DFT results

Formula	Space group	Method	Result	measured
ZnSi(BO₃)₂	R3̄	HSE06	computed minimum vertical gap between the valence and conduction bands 7.29 eV; ρ_calc 4.25 g/cc; energy relative to competing phases 125 meV/atom	-
Cs2BeTiO4	F-43m	HSE06	computed minimum vertical gap between the valence and conduction bands 6.31 eV	-
CsGeF₃	R3m	HSE06	computed minimum vertical gap between the valence and conduction bands 5.03 eV	-
copper selenophosphate	Pmn2₁	HSE06	computed minimum vertical gap between the valence and conduction bands 1.10 eV	optical gap = 1.4 eV (at room temperature, by diffuse reflectance, on a powder)
NaAgF4	I4/mcm	HSE06	computed minimum vertical gap between the valence and conduction bands 3.54 eV	-
YBi₂O₃Cl₃	C2/m	HSE06	computed minimum vertical gap between the valence and conduction bands 5.02 eV	-
CdI2-type germanium diiodide	-	HSE06	computed minimum vertical gap between the valence and conduction bands 2.61 eV	band gap = 2.59 eV (optical measurement)
TiClF₃	I4mm	HSE06	computed minimum vertical gap between the valence and conduction bands 2.90 eV	-
zirconium nitride iodide	P2₁/c	r2SCAN+rVV10	computed minimum vertical gap between the valence and conduction bands 1.94 eV	-
La₄O₄Se₃	Amm2	HSE06	computed minimum vertical gap between the valence and conduction bands 2.28 eV	band gap = 1.9 eV (powder, diffuse reflectance)
barium chlorite	Imm2	r2SCAN	computed minimum vertical gap between the valence and conduction bands 2.06 eV	-
Li₄Sr₃Si₂N₆	C2/m	HSE06	computed minimum vertical gap between the valence and conduction bands 3.33 eV	-
NaBeF3	C2221	HSE06	computed minimum vertical gap between the valence and conduction bands 9.99 eV	-
Na₅TiNb₃O₁₂	P3	PBEsol	computed minimum vertical gap between the valence and conduction bands 2.52 eV	-
RhSeCl	C2/m	HSE06	computed minimum vertical gap between the valence and conduction bands 1.97 eV	-
PbSnS₂	P2₁	HSE06	computed minimum vertical gap between the valence and conduction bands 1.49 eV	-
GeAs₂Te₄	R3̄m	HSE06	computed minimum vertical gap between the valence and conduction bands 0.68 eV	-
Na2Mg3Cl8	R-3m	r2SCAN	computed minimum vertical gap between the valence and conduction bands 6.04 eV	-
CsSc(CO₃)₂	R3̄m	HSE06	computed minimum vertical gap between the valence and conduction bands 5.07 eV; ρ_calc 3.33 g/cc; energy relative to competing phases -124 meV/atom	-
Lu₂ZnS₄	Fd3̄m	HSE06	computed minimum vertical gap between the valence and conduction bands 1.72 eV; ρ_calc 5.67 g/cc; energy relative to competing phases 24 meV/atom	Lu2ZnS4 (olivine type, Pnma): band gap = 3.7 eV
lead-tin yellow type I (Pb₂SnO₄)	P4₂/mbc	HSE06	computed minimum vertical gap between the valence and conduction bands 3.31 eV	-
CsPb₃LaTe₅	R3m	HSE06	computed minimum vertical gap between the valence and conduction bands 2.04 eV	-
RbBaP	F-43m	HSE06	computed minimum vertical gap between the valence and conduction bands 1.86 eV	-
GaAlN₂	P4̄m2	HSE06	computed minimum vertical gap between the valence and conduction bands 4.07 eV; ρ_calc 4.76 g/cc; energy relative to competing phases 21 meV/atom	-
ThGeTe₄	Cmc2₁	HSE06+D3	computed minimum vertical gap between the valence and conduction bands 1.09 eV; ρ_calc 7.32 g/cc; energy relative to competing phases 43 meV/atom	-
half-Heusler TiPdSn	-	HSE06	computed minimum vertical gap between the valence and conduction bands 1.67 eV	-
molybdenum diselenide	P6₃/mmc	HSE06+D3	computed minimum vertical gap between the valence and conduction bands 2.01 eV; computed band gap including spin-orbit coupling 1.11 eV; ρ_calc 7.47 g/cc; energy relative to competing phases -248 meV/atom	smallest direct gap = 1.54 eV (spectroscopic ellipsometry), band gap = 1.1 eV (2H, indirect), density = 6.9 g/cm³ (hexagonal, 298 K)
Hg₂GeSe₄	Pmn2₁	r2SCAN+rVV10	computed minimum vertical gap between the valence and conduction bands 0.91 eV	Hg2GeSe4 (I-4): optical gap = 1.17 eV (at an unstated temperature, by diffuse reflectance)
alpha-magnesium hydride	-	HSE06	computed minimum vertical gap between the valence and conduction bands 5.78 eV; ρ_calc 1.45 g/cc; energy relative to competing phases -219 meV/atom	density = 1.45 g/cm³ (tetragonal, 298 K)
lithium calcium germanate	I4̄2m	r2SCAN+rVV10	computed minimum vertical gap between the valence and conduction bands 5.21 eV	-
Li₂BaSrSb₂	P6₃/mmc	HSE06	computed minimum vertical gap between the valence and conduction bands 1.37 eV	-
NO2Cl	Pmmn	HSE06	computed minimum vertical gap between the valence and conduction bands 4.73 eV	-